{"compound": "orthorhombic cesium lithium iodide CsLiI₂", "space_group": "No. 71", "system": "(100) surface plane, 11.7 Å film", "method": "DFT (r2SCAN)", "specific surface energy [J m-2]": 0.17}
{"compound": "tetragonal intermetallic Fe₂Ir₃Zn", "space_group": "No. 123", "system": "(101) surface plane, 7.8 Å film", "method": "DFT (r2SCAN)", "remark": "doubtful", "vacuum work function [eV]": 4.44}
{"compound": "rhombohedral lanthanum lutetium oxide LaLuO₃", "space_group": "No. 148", "method": "HSE12s", "calculated band gap E_g [eV]": 5.70, "experiment": "LaLuO3 (Pnma): optical gap 5.6 eV (at an unstated temperature, on a single crystal)"}
{"compound": "Mn2CoAl", "space_group": "P4mm", "system": "(110) surface, 6.0 Å film", "method": "DFT (r2SCAN)", "mean nearest-neighbor separation [Å]": 2.482, "slab thickness d between the centres of the outermost atoms [Å]": 4.353, "shortest interatomic distance [Å]": 2.410}